First-principles data

* Ga2HfI6 (space group P2_1/c): r²SCAN+rVV10 magnetization M 0.0 μ_B/atom
* Al3LiO9Ti2 (space group P3): DFT-r2SCAN density ρ 3.95 g/cm3, decomposition energy ΔEd (compound minus competing phases) 37 meV per atom, energy of cohesion 6.35 eV atom⁻¹
* O2Sr (space group I4/mmm): r²SCAN+rVV10 average volume per atom 14 Å^3/atom [experimental value: volume = 13.76 Å³/atom (diffraction)]
* K2ZnH4 (space group P21/m), interstitial H: r²SCAN+rVV10, against HSE06's band edges interstitial hydrogen donor depth EC − ED 1.94 eV, acceptor ionization energy 3.22 eV, deepest defect level measured from the nearest band edge 1.94 eV
* CdLa2Pd2(201) (space group P4/mbm): DFT-r2SCAN work function 3.0 eV
* As2Cu4Sr (space group R-3m): DFT-r2SCAN calculated bandgap energy 0.0 eV
* NaCN2H (space group Pbcm): DFT-r2SCAN magnetization M 0.0 μ_B/atom
* CuAlO2:Mg ([Mg] = 10^19.85 cm⁻³, growth temperature 1080 °C, anion share 0.85, Cu share 1): r²SCAN (remark: in holes, at the solubility limit) log10 of the doping limit in cm⁻³ 20.67
* carbon in Al15Ga21N36: HSE06 with charge correction, and PBE+U band edges corrected to HSE06 defect energy level relative to the valence band maximum 1.289 eV, energy of the luminescence band 2.36 eV
* AsLiO6Te (space group P312): r²SCAN+rVV10 largest principal effective mass of holes 9.86 m_e, energy separation to the next band at the valence band maximum 0.55 eV, minimum CB to CB+1 separation ΔE_min around the CBM 2.24 eV, minimum VB1–VB2 splitting over states near the VBM 0.19 eV
* CsPd2Si2(001) (space group I4/mmm): r²SCAN+rVV10 surface formation energy 0.4 J/m2
* Cu4Ge4Zr3(121) (space group Immm): DFT-r2SCAN (remark: on (121), nearest to Cu and Zr) dissociation barrier of adsorbed NH3 (r2SCAN) 1.07 eV, r2SCAN transition-state energy for NH3 dissociation -0.22 eV
* BeN2Zr (space group P3m1): DFT-r2SCAN density ρ 5.00 g/cm3, decomposition energy ΔEd (compound minus competing phases) 192 meV per atom, energy of cohesion 6.14 eV atom⁻¹
* HLi (space group Fm-3m), ion: H, by: vacancy: the learned potential PET-MAD (on structures that it relaxed and DFT didn't) Em for H vacancy migration (ML potential) 0.61 eV, H vacancy migration barrier for 3D diffusion (machine-learning potential) 0.61 eV
* Rh on Rh(100), at 750 K and 60 ML/s: DFT-PBE energy barrier for adatom migration on a terrace 0.912 eV, activation energy for step descent 1.21 eV
* Cu8S9Sn2 (space group P1), element: Cu, temperature: 600, vacancies: 0: PET-MAD corrected by r²SCAN, by classical dynamics log Cu tracer diffusivity (or upper bound) in the defect-free crystal at 600 K -5.92 log₁₀ of cm²/s, activation energy for Cu diffusion in the perfect crystal from MD with a DFT-corrected potential 0.21 eV